Calculated properties

At the WC level, RuSi in F-43m shows a ΔE (vs. P213 phase) of 1028 meV per atom.
At the PBE level, an atomically thin sheet of CoCl2 (+1.2% in-plane biaxial strain) shows an average nearest-neighbor distance ⟨dNN⟩ of 2.451 Å, a thickness t measured between outermost atomic centres of 2.612 Å, a minimum first-shell coordination distance d_min of Co of 2.451 Å and a maximum first-shell bond length around cobalt of 2.451 Å.
At the PET-OMat-S (machine-learned potential) level, cubic Heusler Mn3Ga (remark: not the ground state) shows a speed of sound (longitudinal, polycrystalline) of 5.345 km/s, a transverse wave speed cT in a polycrystalline solid of 2.754 km/s and an elastic-constant Debye temperature TD of 400.5 K.
According to optB86b-vdW, Ru (ε_biax = +2.25% in the (0001) plane) (remark: without LO-TO splitting) has a highest-frequency Γ mode without LO–TO splitting of 263 cm⁻¹.
At the PBE+U level, MnCoTiO4 in Cmcm shows an atomic volume of 12.4 Å^3/atom.
According to HSE06@PBE, Sr3CaHF7 in Amm2 has a calculated minimum direct band gap of 6.446 eV.
According to PBEsol, SnO2 in P6222 has an atomic volume of 22.5 Å^3/atom. As measured, SnO2 (P42/mnm) has a volume of 11.91 Å³/atom (diffraction).
According to PET-OMat-S (machine-learned potential), Ba2PVO6 in P4/mmm has a single-crystal elastic constant C44 of 89.20 GPa.